- NaCl-type sodium iodide: r²SCAN+D3 static dielectric constant 6 [lab value: static permittivity 7.28 (298 K)]
- trithorium tetranitride (R$\bar{3}$m, No. 166): r²SCAN+rVV10 theoretical bandgap 1.7 eV [lab value: band gap 1.7 eV]
- beta-CdTeO3 (Pnma): LDA a 7.232 Å, b-axis lattice constant 14.268 Å, cell length c 10.874 Å [lab value: a = 7.458, b = 14.522, c = 11.046 Å (293 K, diffraction, on the paper's own axes)]
- rock salt europium monosulfide: PBE0 a 5.974 Å [lab value: a = 5.969 Å (rock salt)]
- chalcopyrite silver aluminum diselenide (I$\bar{4}$2d, No. 122): PBE average volume per atom 25 Å^3/atom [lab value: volume 23.83 Å³/atom (diffraction)]
- B2 ScRh (Pm-3m): vdW-DF2 average volume per atom 18 Å^3/atom [lab value: volume 16.45 Å³/atom (diffraction)]
- V5Si3 (I4/mcm): revPBE magnetic moment 0.0 μ_B/atom
- AuBe5-type Ni$_{5}$Zr: r2SCAN a 6.646 Å [lab value: a = 6.72 Å]
- orthorhombic aluminium tungstate: r²SCAN+D3 (remark: D3 may have made this false) average volume per atom 15 Å^3/atom
- wurtz-stannite MgCu$_{2}$SiS$_{4}$: BLYP average volume per atom 20 Å^3/atom [lab value: volume 18.83 Å³/atom (293 K, diffraction)]
- double perovskite barium magnesium tungstate: PBE a 8.176 Å [lab value: a = 8.112 Å (single crystal, 300 K, single-crystal X-ray diffraction)]
- Fe$_{4}$O$_{5}$ (Cmcm, No. 63): r2SCAN magnetic moment 0.5 μ_B/atom